crystal; symmetry; system; functional; remark; result; expt.
Be2SnGeAs4; I-4; -; DFT (r2SCAN); -; magnetization M 0.0 μ_B/atom; -
Ga2MgH2F6; C2/m; -; hybrid DFT (HSE06); -; calculated Eg 6.7 eV; -
Nb5N6 (0001); P6_3/mcm; -; DFT (r2SCAN); -; work function φ 3.3 eV; -
zircon-type VYO4; -; temperature: 600; Boltzmann equation in PBEsol; -; "directionally averaged lattice thermal conductivity κl at 600 K from the phonon BTE with PBEsol force constants 4.21 W/(m K); lattice thermal conductivity along the least conductive direction at 600 K (BTE, PBEsol) 3.68 W/(m K); lattice thermal conductivity anisotropy κ_max/κ_min at 600 K (PBEsol, BTE) 1.43; average phonon linewidth-to-frequency ratio at 600 K from the Boltzmann transport equation with PBEsol 4.63 %; fraction of lattice thermal conductivity due to wave-like tunneling at 600 K from the Boltzmann transport equation with PBEsol 14.56 %"; -
Ir2S3; Pbcn; -; HSE06, with r2SCAN's spin-orbit correction; -; calculated bandgap of the photodiode absorber 1.74 eV; -
SnAg3Mg; Cmcm; -; G0W0 from r2SCAN; -; "excited-electron lifetime at 2 eV from one-shot GW 14.2 fs; single-shot GW inelastic MFP of excited electrons at 2 eV 13.4 nm; single-shot GW inelastic MFP of excited electrons at 5 eV 3.26 nm; G0W0 hole lifetime at 2 eV 11.0 fs; hot-hole inelastic mean free path λh at 2 eV from one-shot GW 9.4 nm"; -
GeSeS; P21/c; -; Boltzmann equation in r2SCAN+rVV10; relaxed again to an a axis 11% shorter than its try's; mean relative phonon linewidth at 300 K (BTE, r2SCAN) 1.05 %; -
stannite Cu2ZnGeS4; I-42m; temperature: 300; Boltzmann equation in r2SCAN; -; "isotropic average of the lattice thermal conductivity tensor at 300 K (Boltzmann transport, r2SCAN meta-GGA) 9.48 W/(m K); minimum principal component of κph(300 K) from the BTE at the r²SCAN level 8.86 W/(m K); lattice thermal conductivity anisotropy ratio κ_max/κ_min at 300 K (BTE, r2SCAN) 1.11; mean relative phonon linewidth at 300 K (BTE, r2SCAN) 2.37 %; r2SCAN BTE coherent share of κ_lat at 300 K 1.66 %"; -
SbSiTe3; R-3; -; r2SCAN+rVV10; -; "lowest mode Grüneisen parameter among Γ-point phonons above 50 cm⁻¹ 0.07; mode Grüneisen parameter of the highest-frequency zone-center phonon 0.15; pressure coefficient of the highest-frequency Raman mode 3.38 cm⁻¹ per GPa; pressure coefficient of the highest zone-center phonon frequency 3.38 cm⁻¹ per GPa; maximum phonon frequency ω_max at the Gamma point (no NAC) 498 cm-1; B (hydrostatic compression) 22 GPa"; -
GaMg2AgS4; Pmn2_1; -; hybrid DFT (HSE06); -; calculated Eg 3.4 eV; -
PrMgSn; I4/mmm; -; DFT (r2SCAN); -; "ωp,mid/ωp,max (principal values) 1; solar-weighted absorptance of a planar surface 52 %; luminous transmittance in daylight (10 nm film) 30 %; Q_LSP (−ε′/ε″) at 633 nm 0.00; reflectivity at 633 nm 44 %; reflectivity difference ΔR between polarisations at λ = 633 nm 3 points"; -
TiSe2; Fd-3m; -; r2SCAN+rVV10; -; magnetization M 0.0 μ_B/atom; -
Cr3Si-type PtTi3; -; -; DFT (r2SCAN); the magnetic order is undecided; magnetization M 0.1 μ_B/atom; -
ZrGeTe4; Cmc21; -; hybrid DFT (HSE06); -; calculated lowest direct bandgap 0.86 eV; -
Al3Fe12Cr2Dy2 (0001); R-3m; -; DFT (r2SCAN); -; γ_surf 1.8 J m-2; -
MoSc3O6; R-3; -; hybrid DFT (HSE06); -; "maximum on-site magnetic moment 1.68 μB; saturation magnetic polarisation Js 0.00 T; ferromagnetic stabilization energy relative to the lowest competing magnetic order -4 meV per magnetic atom"; -
In2Te (0001); P-3m1; -; r2SCAN+rVV10; -; γ_surf 0.5 J m-2; -
SnCd2SiP4; I-4; -; QSGW with the vertex; -; "bandgap Eg (QSGW + vertex) 2.01 eV; minimum vertical gap Eg,dir at the vertex-corrected QSGW level 2.01 eV"; -
CaNiCrO9P2; Pnma; -; r2SCAN+U; -; "MFP above which phonons contribute half of κL at 300 K from the Boltzmann transport equation with r²SCAN+U 29.3 nm; four-phonon scattering fraction for heat-carrying modes at 300 K from the Boltzmann transport equation with r2SCAN+U 16.8 %"; -
In2Ni6Ho3; Im-3m; -; DFT (r2SCAN); -; mean atomic volume 17 A^3/atom; -
GaY3Te2; C2/m; -; hybrid DFT (HSE06); -; calculated Eg 0.0 eV; -
TiK2TeS2; Cmcm; -; r2SCAN+rVV10; -; "theoretical density 3.12 g cm⁻³; energy relative to competing phases -22 meV per atom; energy of cohesion 4.04 eV/atom"; -
Ni5Sc12Sb; Immm; -; DFT (r2SCAN); -; mean atomic volume 20 A^3/atom; -
Ba3BO3As; P6_3/mmc; -; DFT (r2SCAN); -; magnetization M 0.0 μ_B/atom; -
Cu2Nb3; I4/mmm; -; r2SCAN+rVV10; -; "current spin polarization P (majority minus minority) 0.00 %; r.m.s. velocity on the Fermi surface 4.99 10⁵ m/s; lowest intraband plasma frequency over all polarization directions 4.36 eV; ρλ figure of merit 10.4 10⁻¹⁶ Ω m²; best-axis ρλ product 9.0 10⁻¹⁶ Ω m²; worst-axis ρλ product 15.2 10⁻¹⁶ Ω m²"; -
Bi2TeS2; R-3m; -; hybrid DFT (HSE06); -; calculated lowest direct bandgap 1.81 eV; -
HfAsTe; Immm; -; HSE06, intrinsic part, bands filled at 300 K; -; "HSE06 SHC -223 ħ/e S/cm; collinear spin Hall conductivity from HSE06 with spins parallel to the spin current 304 ħ/e S/cm"; -
GaZnAgTe3; Cm; -; hybrid DFT (HSE06); -; "a-axis lattice thermal conductivity at 300 K (BTE, HSE06) 3.06 W/(m K); BTE-calculated LTC along the b axis at 300 K using HSE06 3.69 W/(m K); HSE06 lattice thermal conductivity κ_lat in the c direction at 300 K from the phonon Boltzmann equation 2.87 W/(m K); phonon MFP at 50% of cumulative κL at 300 K from the HSE06 Boltzmann transport equation 114.3 nm; mean lattice contribution to the thermal conductivity at 300 K with all elements monoisotopic (Boltzmann equation, HSE06) 3.28 W/(m K); relative contribution of four-phonon processes to the scattering of heat-carrying modes at 300 K, from the Boltzmann transport equation with HSE06 20.1 %"; -
ZnNi3Sc3; Cmcm; -; DFT (r2SCAN); -; bulk modulus B0 112 GPa; -
Y2TeSe2; Immm; -; AMSET without the carriers' screening of phonons (r2SCAN's bands fitted to HSE06's, with spin-orbit coupling); -; "polar optical phonon (POP) fraction of intrinsic hole scattering at 600 K 98 %; thermoelectric power factor (PF) anisotropy ratio, best/worst axis, with hole doping optimized for the best axis (AMSET, T = 600 K) 5.3; p-type PF_max (AMSET, best axis, 600 K) 8.9 μW/(cm K²); AMSET electrical conductivity at 600 K for a hole concentration of 10¹⁹ cm⁻³ 16 S/cm; AMSET-calculated mobility at 600 K for a hole concentration of 10¹⁹ cm⁻³ 10 cm² V⁻¹ s⁻¹"; -
Zr4Cu2In5; P2/m; -; DFT (r2SCAN); -; "theoretical density 7.87 g cm⁻³; energy relative to competing phases 35 meV per atom; energy of cohesion 4.21 eV/atom; electronic DOS g(EF) 0.68 per eV per atom"; -
double perovskite WCa3O6; -; -; HSEsol; -; formation enthalpy -2.9 eV/atom; formation enthalpy = -3.04 eV/atom (298 K, thermochemical tables)